GaNiFe6N2 (Fm-3m) / DFT-r2SCAN / Bader partial charge averaged over Fe sites: 0.57 e / Bader partial charge averaged over Ni sites: -0.28 e / Bader partial charge averaged over Ga sites: -0.10 e / Bader partial charge averaged over N sites: -1.54 e
Zr12AgAl3 (P4/mmm) / DFT-r2SCAN / ω_p: 2.97 eV / root mean square (RMS) electron velocity on the Fermi surface: 2.75 ×10⁵ m/s / ρλ: 16.9 ×10⁻¹⁶ Ω m² / minimum plasma energy ħω_p: 2.91 eV / ω_p,max: 2.99 eV / best-axis ρλ: 16.4 ×10⁻¹⁶ Ω m²
Mn2Ac3LiO9 (P-3m1) / r2SCAN+U / electron DOS mass m_de: 2.3 m_0 / conduction-band effective DOS at 300 K: 8.8e+19 cm^-3 / separation between the lowest conduction band and the next one of the same spin: 0.52 eV / m_h*: 3.1 m_0 / m_h* (DOS): 4.8 m_0 / N_V (300 K): 2.7e+20 cm^-3
SrZrAs2O8 (P-3m1) / DFT-r2SCAN / n(Zr 4d) per atom summed over filled states: 1.7 / occupied Zr 4d band center relative to the valence band maximum: -3.85 eV / n(As 4s) per atom summed over filled states: 0.5 / occupied As 4s band center relative to the valence band maximum: -8.38 eV / n(As 4p) per atom summed over filled states: 1.1 / occupied As 4p band center relative to the valence band maximum: -4.63 eV
NiFe3 (I4/mmm) / DFT-r2SCAN / ω_p: 6.37 eV / root mean square (RMS) electron velocity on the Fermi surface: 5.06 ×10⁵ m/s / ρλ: 9.03 ×10⁻¹⁶ Ω m² / minimum plasma energy ħω_p: 6.32 eV / ω_p,max: 6.47 eV / best-axis ρλ: 8.86 ×10⁻¹⁶ Ω m²
GaMnCoO4 (P4122) / r2SCAN+U shifted to the HSE06 gap / RI (long-wavelength limit): 2.07 / clamped-ion dielectric permittivity ε(∞): 4.31 / 589 nm refractive index: 2.20 / long-wavelength birefringence: 0.184 / double refraction for 589 nm light: 0.249 / threshold energy for direct absorption of 1 per micrometer: 2.28 eV
NbTiTe4 (P2/m) / r2SCAN+rVV10 (remark: metallic, and in good metals electrons carry most of the heat) / bulk-to-shear modulus ratio: 1.44 / v_l: 3.09 km s⁻¹ / shear-wave speed c_s: 1.86 km s⁻¹ / average sound velocity: 2.05 km s⁻¹ / characteristic Debye temperature Θ: 203 K / minimum phonon thermal conductivity: 0.42 W/m-K
GaAuTe2 (Ibam) / r2SCAN+rVV10 / bulk modulus: 26 GPa
Co4NdB4 (P42/n) / DFT-r2SCAN / average volume per atom: 10.4 Å³ per atom; vs measured: volume = 10.61 Å³/atom (diffraction)
TmNa2SbS4 (P2/m) / DFT-r2SCAN / ΔE(VB1–VB2): 1.18 eV
Ti4C2SbS (P-6m2) / DFT-r2SCAN / ε_2 at 0.5 eV excluding the intraband (Drude) term: 53 / ε_2 at 0.75 eV excluding the intraband (Drude) term: 41 / ε_2 at 1 eV excluding the intraband (Drude) term: 37 / ε_2 at 1.25 eV excluding the intraband (Drude) term: 30 / ε_2 at 1.5 eV excluding the intraband (Drude) term: 26 / ε_2 at 2 eV excluding the intraband (Drude) term: 18
ScPd6In (P4/mmm) / DFT-r2SCAN / worst-axis resistivity scaling figure of merit ρ_0 × λ: 15.6 ×10⁻¹⁶ Ω m²
MnTaO5 (Pnma) / r2SCAN+U / average volume per atom: 15.9 Å³ per atom
Cr4InNiSe8 (F-43m) / DFT-r2SCAN / VB1–VB2 splitting in the spin channel of the VBM: 0.00 eV
IrSmSi3 (I4mm) / DFT-r2SCAN / ω_p: 4.09 eV / root mean square (RMS) electron velocity on the Fermi surface: 6.48 ×10⁵ m/s / ρλ: 20.1 ×10⁻¹⁶ Ω m² / minimum plasma energy ħω_p: 3.98 eV / ω_p,max: 4.14 eV / best-axis ρλ: 19.6 ×10⁻¹⁶ Ω m²
Pd7Ag (Fm-3m) / DFT-r2SCAN / L* (CIELAB colour): 86 / a* (CIELAB colour): 0.00 / b* coordinate in CIELAB colour space: 2 / C*: 2
W6NbTa5 (Immm) / DFT-r2SCAN (remark: metallic, and in good metals electrons carry most of the heat) / bulk-to-shear modulus ratio: 3.48 / v_l: 4.51 km s⁻¹ / shear-wave speed c_s: 2.05 km s⁻¹ / average sound velocity: 2.31 km s⁻¹ / characteristic Debye temperature Θ: 269 K / minimum phonon thermal conductivity: 0.73 W/m-K
ZnCr2C (P63/mmc) / DFT-r2SCAN / L* (CIELAB colour): 78 / a* (CIELAB colour): -2 / b* coordinate in CIELAB colour space: 3 / C*: 3
langbeinite-type Mo3Mg2Tl2O12 / r2SCAN shifted to the HSE06 gap / RI (long-wavelength limit): 1.97 / clamped-ion dielectric permittivity ε(∞): 3.87 / 589 nm refractive index: 2.02 / Abbe number: 27 / threshold energy for direct absorption of 1 per micrometer: 5.24 eV / calculated excess of the optical onset over the energy gap: 0.01 eV
La3BN3 (P4/mmm) / DFT-r2SCAN / modulus of rigidity: 59.9 GPa / modulus of elasticity: 154 GPa / Poisson coefficient: 0.28 / ρ_calc: 6.75 g/cm^3 / bulk modulus: 116 GPa / universal anisotropy factor A_U: 1.3
GaRuCo2C (P4/mmm) / DFT-r2SCAN / principal component of the electric field gradient at the carbon site: -0.04 ×10²¹ V/m² / C quadrupolar asymmetry parameter η_Q: 0.00
Ni5Si (C2/m) / DFT-r2SCAN / logarithmic derivative of the magnetic moment with respect to volume: 2.29 / bulk modulus: 229 GPa
Ga4Au4Mg3 (Immm) / DFT-r2SCAN / N(E_F) including spin-orbit coupling: 0.30 per eV per atom
AuPd4La2As3 (P-4m2) / DFT-r2SCAN / n(Au 5d) per atom summed over filled states: 9.7 / normalized first moment of the occupied Au 5d projected density of states about E_F: -4.59 eV / n(As 4s) per atom summed over filled states: 1.6 / normalized first moment of the occupied As 4s projected density of states about E_F: -11.54 eV / n(As 4p) per atom summed over filled states: 3.6 / normalized first moment of the occupied As 4p projected density of states about E_F: -3.68 eV
Fe4ZrB (P6/mmm) / DFT-r2SCAN / average volume per atom: 12.3 Å³ per atom
AgY (Pnma) / DFT-r2SCAN / nearest-neighbour Ag–Ag distance: 2.96 Å / nearest-neighbour Y–Ag distance: 3.00 Å
CuPt3Mg2 (Cmmm) / DFT-r2SCAN / nearest-neighbour Mg–Pt distance: 2.67 Å / nearest-neighbour Pt–Cu distance: 2.70 Å
YCuSi3 (P2/m) / DFT-r2SCAN / ω_p: 3.14 eV / root mean square (RMS) electron velocity on the Fermi surface: 6.31 ×10⁵ m/s / ρλ: 33.8 ×10⁻¹⁶ Ω m² / minimum plasma energy ħω_p: 1.97 eV / ω_p,max: 3.81 eV / best-axis ρλ: 23.8 ×10⁻¹⁶ Ω m²
Ca2Ni3IrGe4 (P-4m2) / DFT-r2SCAN / formation enthalpy: -0.59 eV atom⁻¹
Am2Hf2O7 (Fd-3m) / DFT-HSE06 / calculated band gap E_g: 2.97 eV
La2Ni2In (P4/mbm) / DFT-r2SCAN / modulus of rigidity: 27.1 GPa / modulus of elasticity: 71.7 GPa / Poisson coefficient: 0.32 / ρ_calc: 7.51 g/cm^3 / bulk modulus: 66.8 GPa / universal anisotropy factor A_U: 0.62
cubic potassium hexabromoplatinate(IV) (Fm-3m) / r2SCAN+rVV10 / Bader partial charge averaged over K sites: 0.88 e / Bader partial charge averaged over Pt sites: 0.66 e / Bader partial charge averaged over Br sites: -0.40 e